| formula | symmetry | theory | remark | result | experiment |
|---|---|---|---|---|---|
| In3AlP4 | P-43m | GW (G₀W₀@r2SCAN) | - | computed smallest direct gap 2.11 eV; quasiparticle renormalization factor Z at the VBM 0.76; quasi-particle pole strength at the conduction band bottom 0.78; computed SOC-corrected band gap 2.09 eV; computed min. direct gap (incl. SOC) 2.09 eV | In3AlP4 (alloy, P63mc): band gap = 2.05 eV (nanostructure, 300 K, cathodoluminescence) |
| hexagonal Al3SrZn2 | P6/mmm, #191 | r2SCAN | - | interband ε2 averaged over 800–2500 nm 38 | - |
| monoclinic Al3C3Ti4V2 | C2/c, #15 | r2SCAN | - | electric field gradient Vzz at V 2.28 ×10²¹ V/m²; EFG asymmetry (V) 0.34; abs(CQ) for V 2.87 MHz; max. NQR freq. (V) 0.608 MHz | - |
| monoclinic Ge2ScZr | P2/c, #13 | r2SCAN | - | shortest Ge–Ge distance 2.67 Å; first-neighbor distance r(Sc–Ge) 2.76 Å; first-neighbor distance r(Zr–Ge) 2.76 Å | - |
| tetragonal Ag2AlPd2 | I4/mmm, #139 | r2SCAN | - | interband ε2 averaged over 800–2500 nm 32 | - |
| CsH2PO2 | Pnma | r2SCAN | - | electric field gradient Vzz at O 7.13 ×10²¹ V/m²; EFG asymmetry (O) 0.20; abs(CQ) for O 4.42 MHz; max. NQR freq. (O) 1.31 MHz | - |
| cubic Br12Cs3Sn4 | Im-3m, #229 | r2SCAN+rVV10 | - | free-carrier plasma frequency 2.21 eV; rms electron group velocity at EF 7.78 ×10⁵ m/s; bulk resistivity × electron mean free path 79.3 ×10⁻¹⁶ Ω m² | - |
| NaCdAuTe2 | Pccm | r2SCAN+SOC | - | SOC-induced valence-band spin splitting 0.00 meV; valence-band linear Rashba/Dresselhaus spin-splitting coefficient 0.00 eV Å; spin-orbit-induced spin splitting in the conduction band 0.00 meV; linear spin-splitting coefficient of the conduction band 0.00 eV Å | - |
| hexagonal Cl3Gd4NS3 | P63mc, #186 | r2SCAN | - | ⟨q_Bader⟩(Gd) 1.98 e; ⟨q_Bader⟩(N) -1.70 e; ⟨q_Bader⟩(S) -1.29 e; ⟨q_Bader⟩(Cl) -0.78 e | - |
| tetragonal CaMo2O8Tb | I-4, #82 | r2SCAN+U | - | electron density-of-states effective mass 8.4 mₑ; effective DOS Nc (T = 300 K) 6.1e+20 cm⁻³; energy separation to the next conduction band of the same spin 0.02 eV; hole DOS mass mdh 24 mₑ; effective density of states in the valence band at 300 K 2.9e+21 cm⁻³; splitting between the top valence band and the next same-spin band 2.36 eV | - |
| orthorhombic AsCaSb | Cmcm, #63 | r2SCAN+rVV10 | - | abs(CQ) for Sb 498 MHz; max. NQR freq. (Sb) 149 MHz; electric field gradient Vzz at As 22.5 ×10²¹ V/m²; EFG asymmetry (As) 0.92; abs(CQ) for As 169 MHz; max. NQR freq. (As) 95.7 MHz | - |
| triclinic O3RbTc | P-1, #2 | r2SCAN | - | volume 19.1 Å³ per atom | - |
| monoclinic F3FeNa2O4S | P21/m, #11 | r2SCAN+U | - | electron density-of-states effective mass 29 mₑ; effective DOS Nc (T = 300 K) 3.8e+21 cm⁻³; energy separation to the next conduction band of the same spin 0.14 eV; effective mass of holes 9.7 mₑ; hole DOS mass mdh 9.9 mₑ; effective density of states in the valence band at 300 K 7.8e+20 cm⁻³ | - |
| monoclinic S3TeTi2 | Pm, #6 | r2SCAN+rVV10 | metallic, and in good metals electrons carry most of the heat | bulk/shear modulus ratio 1.54; longitudinal sound velocity vL 3.88 km/s; transverse sound velocity 2.29 km/s; average acoustic velocity 2.54 km/s; Debye temperature 271 K; minimum lattice contribution to the thermal conductivity 0.60 W/(m K) | - |
| Na2TlNp3Te6 | C2/m | r2SCAN+rVV10 | - | me*[010] 0.25 mₑ; effective electron mass in the c direction 0.82 mₑ; effective electron mass along a* 11 mₑ | - |
| FePd2Cu5 | Pbam | r2SCAN | - | electric field gradient Vzz at Fe 3.52 ×10²¹ V/m²; EFG asymmetry (Fe) 0.02; electric field gradient Vzz at Pd -1.40 ×10²¹ V/m²; EFG asymmetry (Pd) 0.54; abs(CQ) for Pd 22.3 MHz; max. NQR freq. (Pd) 6.36 MHz | - |